We ran mBEEF on Al$_{2}$NiPt (space group No. 123) and found that its average DOS within approximately ±0.2 eV of the Fermi level is 0.355 states/eV per atom, its average Fermi velocity is 7.547 10⁵ m/s and its total-energy difference E − E_Fm-3m is 33.92 meV atom⁻¹.
When Al$_{2}$Ga$_{2}$InSb$_{5}$ (space group No. 119) is calculated with r2SCAN, the formation energy from the elements is -0.23 eV atom⁻¹.
We ran PBEsol on MoNb$_{3}$Ti$_{4}$N$_{4}$ (space group No. 107) and found that its bulk modulus K is 230 GPa.
When RbLiZnO2 (space group I-4m2) is calculated with SevenNet-l3i5+D3(BJ) (machine-learned potential), the V/N is 14.1 A^3/atom.
We ran PBEsol on Lu2Ti2O7 (space group C2/m) (-1.5% uniaxial strain along [001]) (remark: without LO-TO splitting) and found that its highest Γ-point phonon frequency is 847 cm-1.
We ran HSE06 on SrTiF6 (space group R-3m) (-0.75% biaxial strain in the (0001) plane) and found that its calculated VBM–CBM gap is 6.56 eV.
When Al4P3As (space group R3m) (at 8 GPa) is calculated with PBEsol, the calculated direct gap E$_{g}$,dir is 1.992 eV.
We ran HSE06 on ZnHf$_{4}$Mg (space group No. 123) and found that its calculated VBM–CBM gap is 0.00 eV.
We ran PBEsol on Cu$_{2}$RaCl$_{6}$ (space group No. 71) (using the RaAg$_{2}$Cl$_{6}$ cell parameters) (remark: without LO-TO splitting) and found that its highest Γ-point phonon frequency is 354 cm-1.
We ran HSE06 on CuCaGe (space group No. 194) and found that its average DOS within approximately ±0.2 eV of the Fermi level is 0.662 states/eV per atom.
We ran r2SCAN on GaPt$_{2}$Zr$_{2}$As (space group No. 122) and found that its formation energy from the elements is -1.14 eV atom⁻¹.
When AlGaSe5 (space group I-4) is calculated with vdW-DF-C09, the min. optical phonon freq. at Γ (imag. as negative) is 83.95 cm-1.
When SnHf$_{2}$S$_{2}$Se$_{4}$ (space group No. 156) (under biaxial strain of +3% in the (0001) plane) is calculated with optB88-vdW, the calculated VBM–CBM gap is 0.50 eV.
When Al$_{2}$Zn$_{4}$Ba$_{2}$SiGe (space group No. 38) is calculated with PET-OMat-S (machine-learned potential), the formation energy from the elements is -0.30 eV atom⁻¹.
We ran HSE06 on Cu$_{2}$MgBa (space group No. 166) and found that its calculated VBM–CBM gap is 0.00 eV.
We ran SevenNet-0 (machine-learned potential) on PdPtRhTa (space group No. 119) and found that its formation energy from the elements is -0.64 eV atom⁻¹.
When Pb$_{4}$GeSn$_{3}$ (space group No. 38) is calculated with r2SCAN (remark: without LO-TO splitting), the highest Γ-point phonon frequency is 189 cm-1.
We ran r2SCAN+D3(BJ) on ZrPt2S3Se3 (space group Cm) and found that its average electron effective mass is 0.49 m0.
We ran PET-OMat-S (machine-learned potential) on Mn3CrAl2B4 (space group Cm) and found that its bulk modulus K is 214 GPa.
When lead dioxide (space group No. 58) (external pressure of 3 GPa) is calculated with PBEsol (remark: without LO-TO splitting), the highest Γ-point phonon frequency is 632 cm-1. Experiment gives PbO2 (P42/mnm) at ambient pressure a highest zone-centre phonon of 653 cm⁻¹ (Raman).
When trigonal barium disilicide (under biaxial strain of -1.5% in the (11-20) plane) is calculated with HSE06, the average DOS within approximately ±0.2 eV of the Fermi level is 0.242 states/eV per atom.
We ran rMS-RPBEl on BiMoBaO$_{6}$ (space group No. 149) and found that its V/N is 17.4 A^3/atom.
We ran PBEsol on perovskite AlTi$_{3}$C and found that its min. optical phonon freq. at Γ (imag. as negative) is 227.2 cm-1.
When Ca$_{2}$BaP$_{2}$ (space group No. 164) is calculated with PBEsol, the V/N is 29.8 A^3/atom.